First-principles data

1. ordered PbSe0.8Te0.2 in R-3m, at 8 GPa: PET-MAD-S 1.6 (machine-learned potential) (remark: without LO-TO splitting) top zone-centre optical mode 181 cm^-1
2. Si3CSn2 in Imm2, biaxially strained by +0.75% in the (100) plane: r2SCAN (remark: without LO-TO splitting) top zone-centre optical mode 517 cm^-1
3. V6Pd2CuAu in Amm2: SevenNet-0 (machine-learned potential) (remark: without LO-TO splitting) top zone-centre optical mode 333 cm^-1
4. CsKPdCl4 in Pmmm: PET-MAD-S 1.6 (machine-learned potential) (remark: without LO-TO splitting) top zone-centre optical mode 310 cm^-1
5. D03 triiron aluminide, ε_biax = +2% in the (001) plane, all other strains zero: SevenNet-0 (machine-learned potential) (remark: without LO-TO splitting) top zone-centre optical mode 320 cm^-1
6. Ti4Mn in I4/m, with the lattice vectors of Ti4Mo: PBEsol (remark: without LO-TO splitting) top zone-centre optical mode 262 cm^-1
7. In5AlN6 in P31m: PBEsol (remark: without LO-TO splitting) top zone-centre optical mode 655 cm^-1
8. Cu2GaBS4 in I-4: HSE06 (remark: without LO-TO splitting) top zone-centre optical mode 637 cm^-1
9. barium oxide in P63/mmc: HISS (remark: without LO-TO splitting) top zone-centre optical mode 261 cm^-1 [measured: BaO (Fm-3m): highest zone-centre phonon 146 cm⁻¹ (infrared TO mode)]
10. RhCo5 in P4/mmm: PBEsol (remark: without LO-TO splitting) top zone-centre optical mode 269 cm^-1
11. ordered Mg0.5Hg0.5S in R-3m: PBEsol (remark: without LO-TO splitting) top zone-centre optical mode 382 cm^-1
12. In2Al2P3Sb in R3m: LDA (remark: without LO-TO splitting) top zone-centre optical mode 437 cm^-1